Computed values

Formula  Space group  System  Functional  Remark  Result  experiment
CaPbZrTiO6  Aem2, no. 39  -  LDA+U  doubtful: it includes the strain energy of another functional's geometry  energy relative to the ordered Pm structure -3.544 meV atom⁻¹  -
In3GaSe4  P3m1  -2% uniaxial strain along [1-100]  PBE+D3(BJ)  -  ⟨ε⊥⟩ 0.485 %  -
B2NP  P-6m2, no. 187  -  PET-MAD-S 1.6+D3(BJ) (machine-learned potential)  -  Hill shear modulus 47.31 GPa; Hill Young's modulus EH 123.1 GPa; elastic stiffness constant C11 493.5 GPa; elastic stiffness constant C12 264.2 GPa; elastic stiffness constant C13 0.57 GPa; elastic stiffness constant C33 36.22 GPa  -
BaSrTi2O6  Pm, no. 6  pressure: 3 GPa  vdW-DF-C09  doubtful  conduction-band effective mass 0.56 m_0  -
Y2O3  P-3m1  on the lattice of La2O3  DFT-PBE  -  average nearest-neighbour interatomic distance 2.435 angstrom; mean bond length between the Y site and its 7 nearest neighbours 2.539 angstrom  -
WMoO6  P21, no. 4  biaxially strained by +2% in the (001) plane, cell otherwise fixed  DFT-PBEsol  doubtful  hole effective mass (harmonic mean over directions) 1.565 m_0  -
CsI  Pm-3m  on the lattice of TlI  PET-MAD-S 1.6 (machine-learned potential)  -  longitudinal sound velocity vl (polycrystalline) 3.180 km s⁻¹; polycrystalline transverse sound velocity 1.738 km s⁻¹; θD^el 170.8 K  unstrained CsI (CsCl structure, Pm-3m): longitudinal speed of sound 2.212 km/s (polycrystal, derived from elastic constants and density, VRH average); unstrained CsI (CsCl type, Pm-3m): transverse speed of sound 1.276 km/s (286 K, Hill average from single-crystal constants, ultrasonic pulse), Debye temperature 120 K (calorimetric)
Mo2S3Se  P3m1, no. 156  uniaxial strain ∥ [1-100]: -1.5%  DFT-PBE  -  theoretical minimum vertical band gap 1.369 eV  -
CsCl-type RuAl  -  -  AM05  -  cell volume per atom 13.2 Å³ per atom  volume 13.39 Å³/atom (diffraction)
Ga2AlSb3  P3m1  -  DFT-PBEsol  -  average nearest-neighbour interatomic distance 2.651 angstrom; a-axis lattice constant 4.338 angstrom; c 10.62 angstrom; mean bond length between the Sb site and its 4 nearest neighbours 2.656 angstrom  -
Si2GeSn  R3m  +2.4% uniaxial strain along [1-100]  PET-MAD-S 1.6 (machine-learned potential)  -  lowest Γ-point phonon frequency excluding acoustic modes (imaginary reported as negative) 64.02 cm^-1  -
Li4NaF5  I4/mmm, no. 139  shear strain of +3.38% between the [001] and [100] directions  PET-OMAD-S+D3(BJ) (machine-learned potential)  -  strain energy Es 1.315 meV atom⁻¹; shear stress τ 1.451 GPa  -
Ga3AlO6  R3  +1.5% biaxial strain in the (0001) plane  MACE-MPA-0 (machine-learned potential)  -  strain energy Es 6.036 meV atom⁻¹; average in-plane normal stress (+ tensile, − compressive) 6.544 GPa  -
Ba3Ti2SnO9  Pmm2, no. 25  uniaxial strain ∥ [010]: +4.5%  DFT-PBEsol  -  d_max from Sn to its first coordination shell 2.203 angstrom; ⟨ε⊥⟩ -1.212 %  -
T′-La2CuO4  I4/mmm, no. 139  pressure: 2 GPa  DFT-PBE  -  theoretical band gap Eg 0.00 eV  -
α-quartz SiO2  P3221  +2% uniaxial strain along [0001]  PET-MAD-S 1.6 (machine-learned potential)  -  strain energy Es 1.585 meV atom⁻¹; applied uniaxial stress (σ > 0 for tension) 2.022 GPa  -
wurtzite BP  -  -  WC  -  hole effective mass (harmonic mean over directions) 0.363 m_0  -
CsLiMoO4  I-4  -  DFT-PBE  -  lowest Γ-point phonon frequency excluding acoustic modes (imaginary reported as negative) 36.04 cm^-1; average high-frequency dielectric constant 2.568  CsLiMoO4 (F-43m): electronic permittivity 2.47 (from refractive indices by prism coupling, on a single crystal)
Zr4Al2CN  P-31m, no. 162  -  PET-OMat-S (machine-learned potential)  -  bulk elastic modulus 124 GPa  -
open-framework Si (Si24)  -  -  EDIP (force field)  -  polycrystalline transverse sound velocity 3.507 km s⁻¹; θD^el 418.1 K  Si (Fd-3m): transverse speed of sound 5.84 km/s (approximate); Si (phase not stated): Debye temperature 645 K (low-temperature value)
PbSi2  P3m1, no. 156  lattice parameters set to SnSi2 values  MS2  -  density of electronic states g(E) within roughly 0.4 eV on either side of the Fermi level 0.132 states/eV per atom  -
GeReSe4  P3m1, no. 156  pressure: 0.5 GPa  rev-vdW-DF2  -  theoretical band gap Eg 0.00 eV  -
RbMg2AsS  I-4m2  -  PBE+D3(BJ)+U  -  cell volume per atom 29.9 Å³ per atom  -
CuPt-ordered GaAlAs2  R3m, no. 160  -  DFT (LDA)  -  theoretical band gap Eg 0.48 eV  -